trigonal LiNaO<sub>2</sub>Zn (space group P3m1), ε_[0001] = -3.6%, uniaxial; hybrid DFT (HSE06); computed electronic band gap: 3.44 eV
orthorhombic Cd<sub>2</sub>LaNi (space group Cmcm); hybrid DFT (HSE06); computed electronic band gap: 0.00 eV
cubic Sc<sub>4</sub>SiTe<sub>3</sub> (space group Pm-3m); DFT (r2SCAN); computed electronic band gap: 0.00 eV
Hf4FeIr3 (space group I4/mmm); rev-vdW-DF2; computed electronic band gap: 0.00 eV
rhombohedral AsCdK<sub>4</sub>P (space group R3m); DFT (r2SCAN); computed electronic band gap: 1.06 eV
hexagonal dilithium peroxide, -3% (10-10) biaxial strain; ωB97X; computed electronic band gap: 10.34 eV; vs lab value: unstrained LiO (P63/mmc): optical gap 3.0 eV (powder, 295 K, UV/Vis diffuse reflectance)
MnCu4In3 (space group P3m1), on the lattice of AgCu4In3; PBEsol+DMFT; computed electronic band gap: 0.00 eV
TaW3 (space group Immm), +1.5% biaxial strain in the (100) plane; LAK; computed electronic band gap: 0.00 eV
Ti3GaN2 (space group P63/mmc), at 10 GPa; hybrid DFT (HSE06); computed electronic band gap: 0.00 eV
trigonal ordered ZnS<sub>0.5</sub>Se<sub>0.5</sub> (space group P3m1); DFT (r2SCAN); computed electronic band gap: 2.09 eV
orthorhombic Fe<sub>2</sub>Ge<sub>3</sub>Mn (space group Cmmm); PBEsol+DMFT; computed electronic band gap: 0.00 eV
tetragonal Si<sub>2</sub>Ta<sub>2</sub>Ti (space group P4/mbm); PBEsol+DMFT; computed electronic band gap: 0.00 eV